We ran vdW-DF2 on Si<sub>4</sub>SeS<sub>3</sub> (C2) and found that its cell volume per atom is 26.2 Å³/atom.
We ran DFT (PBEsol) on Sc<sub>6</sub>Zr<sub>3</sub>SO<sub>2</sub> (C2/m) and found that its cell volume per atom is 18.4 Å³/atom.
When SrPd<sub>3</sub>Ga (P4/nmm) is calculated with r2SCAN meta-GGA, the cell volume per atom is 19.8 Å³/atom.
We ran r2SCAN meta-GGA on SrAc<sub>2</sub>S<sub>2</sub>H<sub>4</sub> (I4/mmm) and found that its cell volume per atom is 19.2 Å³/atom.
We ran EAM (force field) on Fe2Pt2Ni5 (C2/m) and found that its cell volume per atom is 11.6 Å³/atom.
We ran DFT (PBEsol) on MgAgSn (I4/mmm) and found that its cell volume per atom is 21.2 Å³/atom.
When Zr<sub>2</sub>ZnN (Cmcm) is calculated with PET-MAD-S 1.6 (machine-learned potential), the cell volume per atom is 15.6 Å³/atom.
When NaAg<sub>3</sub>ZrSe<sub>2</sub>S<sub>2</sub> (Cmm2) is calculated with HSE06 hybrid DFT, the cell volume per atom is 27.1 Å³/atom.
When Ti3Sb (Pm-3m) is calculated with DFT (PBEsol), the cell volume per atom is 17.2 Å³/atom. In experiments on Ti3Sb (Pm-3n), the volume is 17.76 Å³/atom (diffraction).
We ran HSE06 hybrid DFT on In<sub>3</sub>GaAl<sub>2</sub>P<sub>6</sub> (Cm) and found that its cell volume per atom is 22.9 Å³/atom.
We ran r2SCAN meta-GGA on PtGe<sub>2</sub> (Pnnm) and found that its cell volume per atom is 17.7 Å³/atom. Experiment gives it a volume of 17.39 Å³/atom (diffraction).
When K5HBr4 (I4/mmm) is calculated with PET-OMat-S+D3(BJ) (machine-learned potential), the cell volume per atom is 33.7 Å³/atom.
When V2CS (R-3m) is calculated with SevenNet-l3i5 (machine-learned potential), the cell volume per atom is 11.2 Å³/atom.
When YVGe (P4/nmm) is calculated with DFT (PBEsol), the cell volume per atom is 18.9 Å³/atom.
When CsKCa<sub>2</sub>Bi<sub>2</sub> (P4mm) is calculated with DFT-LDA, the cell volume per atom is 39.8 Å³/atom.
When TiAuIn (Cmcm) is calculated with SevenNet-0 (machine-learned potential), the cell volume per atom is 18.5 Å³/atom.
When CuNi<sub>3</sub>O<sub>4</sub> (Fmmm) is calculated with HSE06 hybrid DFT, the cell volume per atom is 10.0 Å³/atom.
We ran DFT (PBEsol) on Au<sub>2</sub>Ag<sub>3</sub> (Fdd2) and found that its cell volume per atom is 17.0 Å³/atom.
We ran r2SCAN meta-GGA on CsNaPtAs<sub>2</sub> (Cmcm) and found that its cell volume per atom is 27.6 Å³/atom.
When Mn<sub>4</sub>FePtNi<sub>4</sub> (P4/m) is calculated with DFT (PBEsol), the cell volume per atom is 12.2 Å³/atom.
When CrFe<sub>5</sub>Al<sub>4</sub> (P4/mmm) is calculated with PET-OMat-S (machine-learned potential), the cell volume per atom is 11.6 Å³/atom.
When CsCl-type LiTl is calculated with MACE-MPA-0 (machine-learned potential), the cell volume per atom is 21.0 Å³/atom. Experimentally, it has a volume of 20.27 Å³/atom (diffraction).
When rutile RuO<sub>2</sub> is calculated with HISS, the cell volume per atom is 10.2 Å³/atom. As measured, it has a volume of 10.46 Å³/atom (diffraction).
When Cs<sub>2</sub>PbCl<sub>6</sub> (P-3m1) is calculated with N12, the cell volume per atom is 35.7 Å³/atom. Experimentally, Cs2PbCl6 (Fm-3m) has a volume of 31.39 Å³/atom (diffraction).
When Zr2Ni2In (Cmmm) is calculated with DFT (PBEsol), the cell volume per atom is 17.2 Å³/atom.
We ran DFT (PBEsol) on Zn<sub>2</sub>Hg<sub>2</sub>SeTe<sub>2</sub>S (P1) and found that its cell volume per atom is 27.3 Å³/atom.
When Fe6In2B (P-62m) is calculated with r2SCAN meta-GGA, the cell volume per atom is 13.5 Å³/atom.
When AuCuIn<sub>2</sub>Te<sub>4</sub> (C2) is calculated with r2SCAN meta-GGA, the cell volume per atom is 31.8 Å³/atom.
We ran SevenNet-l3i5 (machine-learned potential) on Nb4RuIrCo6 (P2/m) and found that its cell volume per atom is 13.6 Å³/atom.
We ran r2SCAN meta-GGA on Ti<sub>3</sub>MoRh<sub>2</sub> (P4/mmm) and found that its cell volume per atom is 15.0 Å³/atom.
When Co<sub>2</sub>AuCuSn<sub>4</sub> (P-3m1) is calculated with r2SCAN meta-GGA, the cell volume per atom is 18.4 Å³/atom.
We ran SevenNet-0 (machine-learned potential) on Ba2CuP2O8 (C2/m) (remark: not the ground state) and found that its cell volume per atom is 16.7 Å³/atom.